[PBEsol] calcium zirconium tantalum oxide CaZrTa2O8 in #5: atomic volume = 11.6 Å^3/atom
[PBE] Nb-Mo-Cu-Al compound NbMoCu3Al3 in #6, +1.5% shear strain between [100] and [010]: average distance from each atom to its closest neighbor = 2.640 Å, minimum first-shell coordination distance d_min of Cu = 2.571 Å, first-shell Cu bond distance (max.) = 2.937 Å
[PBE] rutile TiO2 in #136, at 5 GPa: atomic volume = 10.4 Å^3/atom [measured: TiO2 (P42/mnm) at ambient pressure: volume 10.39 Å³/atom (diffraction)]
[PET-OMAD-S (machine-learned potential)] Cd2Mg2S3Se in #65, -1% biaxial strain in the (010) plane: atomic volume = 19.1 Å^3/atom